We ran hybrid DFT (HSE06) on ottemannite tin sesquisulfide (Pnma) (+2.25% shear deformation between [010] and [001]) and found that its calculated energy gap is 1.09 eV. In experiments on unstrained Sn2S3 (Pnma), the band gap is 1.15 eV (powder, optical measurement).
When trigonal SnSi5C4Ge2 (P3m1) (ε_biax = +1.5% in the (10-10) plane) is calculated with TPSS, the calculated energy gap is 0.00 eV.
When GeSe2 (I-42d) (+4.5% uniaxial strain along [001]) is calculated with r2SCAN+D3(BJ), the calculated energy gap is 1.86 eV. As measured, unstrained GeSe2 (amorphous) has an optical gap of 2.1 eV (298 K).
We ran DFT-PBE on rock-salt lanthanum bismuthide (in the LaSb lattice) and found that its calculated energy gap is 0.00 eV. Experiment gives unstrained LaBi (NaCl type, Fm-3m) a band gap of 0 eV (a metal, no gap).
When orthorhombic ordered W0.5Mo0.5N (Pmm2) ([010] axis strained uniaxially by +1.5%) is calculated with r2SCAN+rVV10, the calculated energy gap is 0.00 eV.
We ran DFT (LDA) on GeSiN2 (R3m) and found that its calculated energy gap is 1.71 eV.
When rhombohedral LaSb5O12 (R-3m) (ε_biax = +2.4% in the (0001) plane) is calculated with HSEsol, the calculated energy gap is 4.21 eV.
We ran DFT (r2SCAN) on vanadium aluminum carbide MAX phase ([11-20] axis strained uniaxially by -1.2%) and found that its calculated energy gap is 0.00 eV. Experiment gives unstrained V2AlC (MAX phase, P63/mmc) a band gap of 0 eV (a metal, no gap).
We ran DFT (LDA) on cubic spinel zinc indate (+2% strain along [111], no Poisson relaxation) and found that its calculated energy gap is 0.96 eV.
We ran HSE06@PBE on a two-dimensional (2D) nanosheet of gallium selenide (GaSe) and found that its calculated energy gap is 3.02 eV.
When tetragonal Ti2GaCuO6 (P4/mmm) is calculated with PBEsol+U, the calculated energy gap is 0.00 eV.
When orthorhombic Ag5AsS4 (Cmc21) is calculated with HSEsol, the calculated energy gap is 1.66 eV.
When trigonal MoWS2Se2 (P3m1) ([11-20] axis strained uniaxially by +1%) is calculated with GW (G₀W₀@PBEsol), the calculated energy gap is 1.13 eV. Experimentally, MoWS2Se2 (alloy, P63/mmc) has an optical gap of 1.74 eV (nanostructure, UV-Vis absorbance).
We ran B3LYP on zinc-blende lithium fluoride and found that its calculated energy gap is 10.43 eV. In the lab, LiF (rock salt, Fm-3m) shows a band gap of 13.7 eV (mostly low-temperature values).
When tetragonal Ti2LaRbO6 (P4/mmm) is calculated with WC, the calculated energy gap is 1.82 eV.
We ran DFT-PBEsol on MnSe (R-3m) (+1.5% biaxial strain in the (0001) plane, other dimensions held) and found that its calculated energy gap is 0.51 eV. As measured, unstrained MnSe (NaCl type, Fm-3m) has a band gap of 2.5 eV.
When orthorhombic ordered Mg0.5Zn0.5O (Cmmm) (starting from Cmmm polymorph 1) is calculated with hybrid DFT (HSE06), the calculated energy gap is 3.63 eV. In the lab, Mg0.5Zn0.5O (alloy, P63mc) shows a band gap of 4.5 eV (film).
When tetragonal CdTeMoO6 (P-421m) (ε_biax = +2.4% in the (001) plane) is calculated with HSE06@PBE, the calculated energy gap is 4.60 eV. Experimentally, unstrained CdTeMoO6 (tetragonal, P-421m) has a band gap of 3.59 eV.
When trigonal HfSi3C4 (P3m1) (external pressure of 6 GPa) is calculated with hybrid DFT (HSE06), the calculated energy gap is 1.55 eV.
When a sheet of WO2 is calculated with PBE0@PBE, the calculated energy gap is 2.76 eV.
When B1 lanthanum monosulfide (external pressure of 0.5 GPa) is calculated with DFT-PBE, the calculated energy gap is 0.00 eV. In the lab, LaS (Fm-3m) at ambient pressure shows a band gap of 0 eV (a metal, no gap).
We ran PBE0 on hexagonal germanium carbide (GeC) (P63/mmc) and found that its calculated energy gap is 1.76 eV.
When orthorhombic lanthanum aluminate (LaAlO3) (Imma) (ε_biax = -3% in the (001) plane) is calculated with HSE06@PBE, the calculated energy gap is 5.32 eV. Measurements on unstrained LaAlO3 (perovskite, R-3c) find a band gap of 5.6 eV.
When cubic SnZrBa2O6 (Fm-3m) is calculated with PBE0@PBE, the calculated energy gap is 6.68 eV. Experimentally, BaZr0.5Sn0.5O3 (alloy, Pm-3m) has a band gap of 4.2 eV (UV-vis diffuse reflectance at room temperature).